Calculated properties

| compound | space group | system | theory | remark | result | experiment |
|---|---|---|---|---|---|---|
| ordered Sc$_{0.25}$Ga$_{0.25}$Al$_{0.5}$N | P3m1 | - | DFT (PBEsol) | - | formation energy -1.3 eV per atom | - |
| SnPtS$_4$ | P$\bar{3}$m1 | - | r2SCAN+rVV10 | - | volume 21 Å³ per atom | - |
| SnNCl | P3m1 | [1$\bar{1}$00] axis strained uniaxially by -2% | PET-OMAD-S+D3(BJ) (machine-learned potential) | - | energy relative to the unstrained cell 2.479 meV/atom; uniaxial stress, positive in tension -2.412 GPa | - |
| TiBr$_4$ (titanium tetrabromide) | C2/c | -1.2% (001) biaxial strain | DFT (PBE) | - | hole mass (harmonic mean over directions) 0.917 m_e | - |
| ordered W$_{0.5}$Mo$_{0.5}$SeTe | P$\bar{6}$m2 | - | rev-vdW-DF2 | - | volume 23 Å³ per atom | - |
| TiO$_2$ (titania) | P6$_2$22 | - | Buckingham (force field) | - | volume 21 Å³ per atom | TiO2 (P42/mnm): volume = 10.41 Å³/atom (diffraction) |
| RhCo | R$\bar{3}$m | - | MACE-MPA-0 (machine-learned potential) | - | volume 13 Å³ per atom | - |
| ordered Ga$_{0.5}$Al$_{0.5}$Sb$_{0.25}$P$_{0.25}$As$_{0.5}$ | C2 | - | GFN1-xTB (tight binding) | - | volume 23 Å³ per atom | - |
| CrN (chromium mononitride) | P$\bar{6}$m2 | keeping the WN lattice | DFT (PBE) | without LO-TO splitting | highest zone-center phonon 315 cm⁻¹ | CrN (Fm-3m): highest zone-centre phonon = 403 cm⁻¹ (film, 300 K, far-infrared ellipsometry) |
| Co$_3$NiSi$_8$ | Pmmm | - | DFT (r2SCAN) | doubtful: it includes the strain energy of another functional's geometry | formation energy -0.4 eV per atom | - |
| face-centered cubic tungsten | - | - | DFT (PBEsol) | doubtful: the cell is unstable against strain in DFT | elastic constant C11 80.99 GPa; elastic constant C12 414.7 GPa; elastic constant C44 -131.9 GPa | - |
| VCrB$_7$C | Pm | - | MACE-MPA-0 (machine-learned potential) | without LO-TO splitting | highest zone-center phonon 837 cm⁻¹ | - |
| TiVGeSi$_3$ | C2 | - | revTPSS | - | density of states within about 0.2 eV of the Fermi level 0.347 states/eV per atom | - |
| HfSi$_3$C$_4$ | P3m1 | - | DFT (PBEsol) | - | hole mass (harmonic mean over directions) 0.378 m_e | - |
| face-centered cubic copper | - | - | DFT (PBEsol) | - | volume 11 Å³ per atom | volume = 11.83 Å³/atom (diffraction) |
| L12 Pd$_3$Au | - | - | PET-OMAD-S (machine-learned potential) | - | volume 15 Å³ per atom | - |
| CoCuAl2 | P4/mmm | - | DFT (PBE) | - | magnetic moment 0.1 μB per atom | - |
| BiSe (bismuth monoselenide) | P6$_3$/mmc | - | DFT (PBE) | doubtful | density of states within about 0.2 eV of the Fermi level 0.527 states/eV per atom; mean Fermi velocity 6.927 10⁵ m/s | - |
| ordered Si$_{0.5}$Ge$_{0.5}$ | P6$_3$/mmc | - | revPBE | - | mean Fermi velocity 11.83 10⁵ m/s | - |
| Hf$_2$NbTa$_2$C$_5$ | Imm2 | +2.25% shear deformation between [100] and [001] | DFT (PBE) | - | energy relative to the unstrained cell 4.859 meV/atom; shear stress 5.855 GPa | - |
| MoSeTe | - | sheet, +0.5% biaxial strain in its plane | Stillinger-Weber (force field) | without LO-TO splitting | highest zone-center phonon 379 cm⁻¹ | - |
| SbNbO$_4$ | Cmmm | at a pressure of 12 GPa | PET-OMat-S (machine-learned potential) | - | lowest optical phonon at the zone centre (negative if imaginary) -136.1 cm⁻¹ | - |
| cubic germanium monotelluride | - | - | DFT (PBEsol) | - | formation energy -0.1 eV per atom | GeTe (R3m): formation enthalpy = -33.5 kJ/mol |
| orthorhombic BTO | - | - | DFT (PBEsol) | - | lowest optical phonon at the zone centre (negative if imaginary) -76.79 cm⁻¹; mean electronic relative permittivity 6.032; long-wavelength refractive index (mean over directions) 2.456 | refractive index = 2.395 (orthorhombic, at 589 nm, least principal value); BaTiO3 (P4mm): electronic permittivity = 5.8 (from n squared) |